Computed values

HSE06 gives Co$_{2}$Fe$_{4}$MnPt (#139) (using the MnFe$_{4}$Co$_{2}$Ni cell parameters) a theoretical band gap of 0.00 eV.
RPA@r²SCAN predicts that Al$_{2}$BaS$_{4}$ (#97) has a formation energy of -1.86 eV/atom.
GLLB-SC predicts that BiBrCaSe$_{2}$ (#12) ((001) biaxial strain, ε = +1.5%) has a hole mass (harmonic mean over directions) of 2.874 m_e.
optB88-vdW predicts that AuBi (#194) has a volume of 27.0 Å³/atom.
r2SCAN predicts that BiCuO$_{2}$ (#166) has a volume of 17.2 Å³/atom.
PBEsol predicts that Nb3MoC4 (I4/mmm) has a lowest optical phonon at the zone centre (negative if imaginary) of 166.6 cm⁻¹.
HSE06 predicts that HfO$_{4}$V (#12) has a lattice constant a of 12.65 Å, a lattice constant b of 3.854 Å, a lattice constant c of 6.618 Å, a density of 6.319 g/cm³, a mean distance to the nearest neighbour of 1.876 Å and a β of the conventional cell of 107.1 °.
PBEsol+DMFT gives Cu$_{5}$MnP (#123) a largest lasting moment of a d shell in the paramagnet of 3.638 μB and a largest instantaneous moment of a d shell of 3.737 μB.
r²SCAN+SOC predicts that Hf$_{5}$WZn$_{2}$ (#139) has a density of states within about 0.2 eV of the Fermi level of 0.868 states/eV per atom.
r²SCAN+D3(BJ) gives CS$_{2}$ (#64) ((001) biaxial strain, ε = -2.4%) a volume of 25.3 Å³/atom.
r²SCAN+rVV10 gives Mo$_{3}$S$_{2}$Se$_{2}$Te$_{2}$ (#8) (P = 3 GPa) a volume of 20.1 Å³/atom.
v2-sregTM predicts that Mn$_{4}$MoTi (#216) ((001) biaxial strain, ε = -0.8%) (remark: doubtful: the average over energy may be far from the value at the Fermi level itself, and can even change the other way) has a density of states within about 0.2 eV of the Fermi level of 1.502 states/eV per atom.
HSE06 gives PSbSiZn (#24) a volume of 23.0 Å³/atom.
rMGGAC gives CdPb$_{4}$S$_{5}$ (#79) an electron effective mass of 0.25 m_e.
SevenNet-0 (machine-learned potential) predicts that CaO$_{6}$SeTi (#162) has a formation energy of -1.89 eV/atom.
GW (G0W0 from r²SCAN) gives Ag$_{2}$GeS$_{3}$ (#36) ((100) biaxial strain, ε = +0.8%) a theoretical smallest direct gap of 1.782 eV. Experiment gives unstrained Ag2GeS3 (Cmc21) a smallest direct gap of 2.13 eV (powder, UV-vis diffuse reflectance).
HSE06+D3 gives Sc2H2FBr3 (P3m1) a theoretical band gap of 4.02 eV.
r2SCAN predicts that Gd2YMn4Sn4 (Immm) (remark: not the ground state; doubtful: it includes the strain energy of another functional's geometry) has a formation energy of -0.41 eV/atom.
MACE-MPA-0+D3(BJ) (machine-learned potential) predicts that Ba2HfO4 (I4/mmm) (at 15 GPa) has a shear modulus (Hill average) of 66.50 GPa, a Young's modulus (Hill average) of 178.0 GPa, an elastic constant C11 of 335.1 GPa, an elastic constant C12 of 97.19 GPa, an elastic constant C13 of 114.1 GPa and an elastic constant C33 of 327.3 GPa.
BEEF-vdW predicts that TiAlCu3 (R-3m) (R-3m order with 37% unlike pairs) has a density of states within about 0.4 eV of the Fermi level of 0.585 states/eV per atom.
HSE06+D3(BJ) predicts that AsBiS$_{3}$Sb$_{2}$Te$_{3}$ (#6) (using the ScBiSb$_{2}$S$_{3}$Te$_{3}$ cell parameters) has a reflectance at 589 nm of 54.99 %, a refractive index at 589 nm of 5.672, an extinction coefficient at 589 nm of 2.427, a refractive index at 193 nm of 1.017 and an extinction coefficient at 193 nm of 1.701.
PET-MAD-S 1.6 (machine-learned potential) gives Pb5GeSe3S3 (P4/mmm) (on the lattice of Pb5SnSe3S3) a bulk modulus of 47 GPa.
CHGNet 0.3.0 (machine-learned potential) gives Co$_{7}$CuNi$_{2}$ (#156) (-2.4% uniaxial deformation along [0001]) an energy relative to the unstrained cell of 3.797 meV/atom and a uniaxial stress, positive in tension of -4.825 GPa.
HSE06 predicts that CaSb (#194) ((0001) biaxial strain, ε = +4.5%) has a mean in-plane stress, positive in tension of 3.459 GPa.
HSE06 predicts that CaCdO$_{2}$ (#123) has a theoretical band gap of 1.75 eV. Experimentally, Cd0.5Ca0.5O (alloy, Fm-3m) has an optical gap of 2.83 eV.
PBEsol gives AlAs$_{2}$B (#160) a bulk modulus of 91 GPa.
r2SCAN predicts that Ir$_{2}$Sb$_{2}$VY (#31) has an electron effective mass of 1.22 m_e.
PBEsol predicts that Cu$_{4}$MgY (#216) has a density of states within about 0.2 eV of the Fermi level of 0.451 states/eV per atom, a shear modulus (Hill average) of 49.45 GPa, a Young's modulus (Hill average) of 128.1 GPa, an elastic constant C11 of 156.3 GPa, an elastic constant C12 of 78.24 GPa and an elastic constant C44 of 57.96 GPa.
HISS predicts that F$_{3}$Np (#176) has a theoretical band gap of 4.73 eV.
PET-MAD-S 1.6 (machine-learned potential) predicts that Cu$_{2}$NaS$_{4}$Sb (#121) has a bulk modulus of 56 GPa.
PBEsol predicts that NiSbY (#216) ((001) biaxial strain, ε = -1.6%) has a volume of 20.0 Å³/atom. In experiments on unstrained NiSbY (F-43m), the volume is 20.96 Å³/atom (diffraction).
MACE-MPA-0 (machine-learned potential) gives Co$_{2}$SnTi (#123) (remark: without LO-TO splitting) a highest zone-center phonon of 254 cm-1.